First-principles data

According to PBEsol+SOC, HCoOCl (P63mc) (spins parallel) has a largest single-site spin moment (m_max) of 2.554 μ_B and a maximum on-site orbital magnetic moment (absolute value) of 0.150 μ_B. At the HSE06+D3(BJ) level, triclinic C6H14AgN4O12 (P-1) shows a density of electronic states g(E) within roughly 0.4 eV on either side of the Fermi level of 0.076 states/eV per atom. According to r2SCAN+rVV10, LiFeI4 (P2/m) (spins alternating (010) planes) has a largest single-site spin moment (m_max) of 3.758 μ_B and an energy relative to the ferromagnetically initialized state of -48.21 meV per Fe atom. At the Stillinger-Weber (force field) level, rhombohedral Cd3ZnSe4 (R3m) shows a V/N of 26.3 Å³ per atom. According to r2SCAN+rVV10, monoclinic C2H8MnN2O4Te2 (P21/c) (at 8 GPa) has a total magnetic moment per atom of 0.26 μB/atom. According to r2SCAN+rVV10, monoclinic Sn3GeS4Se4 (P2/m) has a calculated lowest direct bandgap of 0.900 eV. According to hybrid DFT (HSE06), monoclinic Sn3Si3N8 (C2) (+1.5% uniaxial strain along [001], other dimensions held) has a calculated E_gap of 2.71 eV. According to r2SCAN+D4, monoclinic C6H4N2O (P21/c) (at 2 GPa) has a V/N of 9.2 Å³ per atom. In the lab, C6H4N2O (P21/c) at ambient pressure shows a volume of 10.66 Å³/atom (295 K, diffraction).